crystal & space group & system & functional & remark & result & measured \\
\hline
trigonal TiNbC & No. 156 & biaxially strained by -1.5% in the (0001) plane, cell otherwise fixed & PBE & - & average DOS within approximately ±0.2 eV of the Fermi level 0.949 states/eV per atom; average Fermi velocity 2.619 10⁵ m/s; ΔE vs. the undeformed cell 9.236 meV per atom; direction-averaged in-plane stress σip (positive for tension) -7.545 GPa & - \\
alpha-molybdenum(IV) telluride & - & biaxially strained by +4.5% in the (0001) plane, cell otherwise fixed & LDA & - & ΔE vs. the undeformed cell 49.67 meV per atom; direction-averaged in-plane stress σip (positive for tension) 6.536 GPa & - \\
triclinic ZrSi2GeO8 & No. 2 & at 12 GPa & r2SCAN & - & V/N 8.9 Å^3/atom & - \\
tetragonal LiBeAs & No. 129 & - & GW (G0W0@PBE) & - & calculated Eg 1.77 eV & - \\
hexagonal WSSe & No. 187 & - & LDA & - & V/N 18.2 Å^3/atom & - \\
wurtzite lithium bromide & - & - & GW (G0W0@PBE) & - & calculated Eg 7.35 eV & LiBr (rock salt, Fm-3m): band gap = 7.6 eV (mostly low-temperature values) \\
1T-SnSe2 & P-3m1 & +5.4% shear strain between [1-100] and [0001] & SevenNet-l3i5+D3(BJ) (machine-learned potential) & - & ΔE vs. the undeformed cell 2.258 meV per atom; τ 0.486 GPa & - \\
tetragonal niobium oxide trichloride & No. 136 & at 1.5 GPa & r²SCAN+D3(BJ) & - & length of lattice vector a 10.57 Å; lattice constant c 3.780 Å; ρ_calc 3.383 g/cm3; avg. NN distance rNN 2.180 Å; d_min(O–first shell) 1.905 Å; maximum distance from O to its first-shell neighbors 1.905 Å & NbOCl3 (P42/mnm) at ambient pressure: density = 3.05 g/cm³; NbOCl3 (tetragonal, P42/mnm) at ambient pressure: a = 10.87, c = 3.96 Å \\
rutile germanium(IV) oxide & No. 136 & +1% (001) biaxial strain & revPBE+D3 & - & V/N 10.1 Å^3/atom & unstrained GeO2 (P42/mnm): volume = 9.20 Å³/atom (diffraction) \\
cubic Ba3CaBr8 & No. 221 & - & PET-MAD-S 1.6+D3(BJ) (machine-learned potential) & without LO-TO splitting & ω_max(Γ) 147 cm-1 & - \\
MgGeN2 & P3m1 & +2.25% shear strain between [1-100] and [0001] & PET-MAD-S 1.6+D3(BJ) (machine-learned potential) & - & lowest optical-branch frequency at the BZ center (negative for an imaginary mode) 168.5 cm-1 & - \\
wurtzite ZnTe & P63mc & - & PBEsol0 & - & calculated Eg 3.03 eV & ZnTe (P63mc): band gap = 2.3 eV (nanostructure, micro-photoluminescence of single nanowires at room temperature) \\
bazirite (barium zirconium trisilicate) & - & using the BaTiSi3O9 cell parameters & PBE & - & hole effective mass mh* harmonically averaged over directions 2.901 m_0 & - \\
monoclinic InAlO3 & No. 9 & under uniaxial strain of -1.5% in the [010] direction & PBE & - & maximum distance from In to its first-shell neighbors 2.174 Å; mean lateral strain ε_lat 0.490 % & - \\
SnGeSb4Te8 & - & two-dimensional structure, strained +4% along both in-plane axes & PBEsol & - & calculated Eg 0.16 eV & - \\
orthorhombic Ge3Si5 & No. 35 & under uniaxial strain of +0.8% in the [010] direction & r2SCAN & - & length of lattice vector a 7.799 Å; b 7.870 Å; lattice constant c 5.502 Å; ρ_calc 3.524 g/cm3; avg. NN distance rNN 2.379 Å; d_min(Si–first shell) 2.365 Å & - \\